Simulation summary

rubidium potassium platinum hydride (RbKPtH2) in R3m, rhombohedral by HISS => theoretical band-gap energy 3.25 eV
Pt-Cu-Zn compound PtCuZn4 in C2/m, monoclinic by HSE06 => theoretical band-gap energy 0.00 eV
sodium yttrium indium bromide (NaYIn2Br6) in R3, rhombohedral by LDA => theoretical band-gap energy 3.25 eV
wurtzite-derived Mg2SbN3 in Cmc21 by DD-RSH-CAM => theoretical band-gap energy 3.30 eV
TaPdTe3S in P3m1, trigonal by LDA => theoretical band-gap energy 0.00 eV
ScPtCuIn in F-43m, on the lattice of ScPtPdIn by HSE12 => theoretical band-gap energy 0.00 eV
cadmium gallium selenide (CdGa2Se4) in P-42m, tetragonal, on the lattice of MgGa2Se4 by SCAN+rVV10 => theoretical band-gap energy 1.46 eV [observed: unstrained CdGa2Se4 (I-4): band gap 2.43 eV]
Ca2SnGeTe4 in P2/m by B3LYP => theoretical band-gap energy 2.07 eV
La2Y2PSbBi2 in P2/m, monoclinic, -1.2% biaxial strain in the (100) plane by r²SCAN+SOC => theoretical band-gap energy 0.00 eV
hafnium zirconium tantalum silicide (HfZrTa2Si2) in Fmm2, orthorhombic by LDA (VWN) => theoretical band-gap energy 0.00 eV
Pb5SnS5Se in P3m1, trigonal, +3.6% biaxial strain in the (0001) plane, other dimensions held by LDA (remark: doubtful: the gap is so narrow that the bands may be crossed or inverted) => theoretical band-gap energy 0.10 eV
magnesium molybdenum fluoride (MgMoF6) in R-3, rhombohedral by HSE06 (remark: doubtful) => theoretical band-gap energy 2.08 eV
V-Mn-In compound VMnIn in I4mm, tetragonal by HSE06 => theoretical band-gap energy 0.00 eV
Sn5SSe3Te in I4mm, tetragonal by HSE06 => theoretical band-gap energy 0.26 eV
Ta-Rh-Cu compound TaRh2Cu in P4/mmm, tetragonal by HSE06 => theoretical band-gap energy 0.00 eV
SrCa2Te3 in P-3m1 by PBEsol+SOC => theoretical band-gap energy 1.26 eV